With GGA-PBEsol, we obtain for CaSn3Se2S2 (P4/mmm) an atomic volume of 24.8 A^3/atom. With GGA-PBE, we obtain for LiLaTiO4 (P4/nmm) (-2.25% biaxial strain in the (001) plane) an atomic volume of 12.4 A^3/atom. Experimentally, unstrained LiLaTiO4 (P4/nmm) has a volume of 12.28 Å³/atom (diffraction).